Calculated properties

DFT-LDA predicts that TaMg<sub>2</sub>O<sub>3</sub> in P-3m1 has a density of states within about 0.2 eV of the Fermi level of 0.146 states/eV per atom.
HSE06 hybrid DFT gives AgNi<sub>3</sub> in Pmm2 (remark: doubtful) a volume of 13.3 Å³ per atom.
r2SCAN meta-GGA predicts that GePb<sub>5</sub>C<sub>5</sub>Sn in Pmm2 has a density of states within about 0.4 eV of the Fermi level of 0.157 states/eV per atom.
AM05 predicts that Ag<sub>6</sub>Au in R-3m (at a pressure of 10 GPa) has a density of states within about 0.2 eV of the Fermi level of 0.268 states/eV per atom.
MS0 predicts that NbZr<sub>3</sub>N in Pm-3m has a volume of 18.1 Å³ per atom.
GAM predicts that ordered Mg<sub>0.5</sub>Cd<sub>0.5</sub>S<sub>0.75</sub>Se<sub>0.25</sub> in Cmm2 (remark: without LO-TO splitting) has a highest zone-center phonon frequency of 303 cm⁻¹.
DFT-LDA gives Y2Pt6Al in C2/m (remark: doubtful: it includes the strain energy of another functional's geometry) a formation energy of -1.04 eV per atom.
TASK gives Pd<sub>3</sub>Zn in P6<sub>3</sub>/mmc a density of states within about 0.2 eV of the Fermi level of 0.894 states/eV per atom.
HSE12s predicts that SnHf<sub>2</sub>S<sub>4</sub>Se<sub>2</sub> in P3m1 (at a pressure of 0.5 GPa) has a computed band gap of 1.27 eV.
HSE06 hybrid DFT predicts that MnCu<sub>2</sub>GeS<sub>4</sub> in I-42m has a volume of 19.4 Å³ per atom.
HSE06 hybrid DFT gives Al4CO4 in Cmc21 (+1% biaxial strain in the (001) plane) a longest distance from C to its first shell of neighbours of 1.963 Å and a strain normal to the (001) plane of -0.847 %.
SevenNet-l3i5 (machine-learned potential) predicts that Al<sub>5</sub>Ni<sub>2</sub>RuCo<sub>2</sub> in P4mm has an elastic constant C44 of 76.71 GPa, a Poisson's ratio (Hill average) of 0.342, a longitudinal speed of sound in a polycrystal of 6.442 km/s, a transverse speed of sound in a polycrystal of 3.155 km/s and an elastic Debye temperature of 457.1 K.
EAM (force field) gives trititanium aluminide in P6<sub>3</sub>/mmc a volume of 17.2 Å³ per atom. As measured, Ti3Al (P63/mmc) has a volume of 16.72 Å³/atom (300 K, diffraction).
r2SCAN meta-GGA gives Ru<sub>8</sub>Zr in I4/mmm a volume of 14.5 Å³ per atom.
DFT (PBEsol) predicts that Ni3Ti-type Pd<sub>3</sub>Hf has a density of 13.35 g/cm³, a mean distance to the nearest neighbour of 2.777 Å, a lattice constant a of 5.588 Å, a lattice constant c of 9.160 Å and a mean distance from the Hf site to its 12 nearest neighbours of 2.801 Å. Measurements on it find a = 5.593, c = 9.193 Å (D0_24).
r2SCAN+rVV10 gives TiSeSN<sub>3</sub>Cl<sub>2</sub> in P-1 a volume of 19.5 Å³ per atom.
SevenNet-l3i5 (machine-learned potential) predicts that Al<sub>3</sub>NiNb<sub>2</sub> in P6<sub>3</sub>/mmc has a volume of 14.9 Å³ per atom.
r2SCAN meta-GGA gives SnY<sub>4</sub>Te<sub>4</sub> in C2/m (+0.75% isotropic strain within the (100) plane) a lattice constant a of 14.59 Å, a lattice constant b of 4.413 Å, a lattice constant c of 10.84 Å, a density of 5.424 g/cm³, a mean distance to the nearest neighbour of 3.085 Å and a shortest distance from Y to its first shell of neighbours of 3.066 Å.
rev-vdW-DF2 predicts that ordered Ge<sub>1.5</sub>Si<sub>0.5</sub>C<sub>3</sub> in R3m has a density of states within about 0.2 eV of the Fermi level of 0.140 states/eV per atom.
HSE06 hybrid DFT predicts that CuLaF<sub>6</sub> in R-3m has a largest spin moment on one atom of 1.222 μB.
r2SCAN meta-GGA predicts that Co<sub>2</sub>FeHf<sub>3</sub> in P-3m1 (remark: doubtful: it includes the strain energy of another functional's geometry) has a formation energy of -0.32 eV per atom.
MACE-MPA-0 (machine-learned potential) predicts that Cu<sub>5</sub>Co in P2/m (at the lattice parameters of AlCu<sub>5</sub>) has a bulk modulus of 106 GPa.
DFT-LDA predicts that Ta5Nb3 in Im-3m (remark: doubtful) has a density of states within about 0.2 eV of the Fermi level of 1.483 states/eV per atom.
HSE06 hybrid DFT gives MnNb<sub>4</sub> in I4/m a volume of 16.4 Å³ per atom.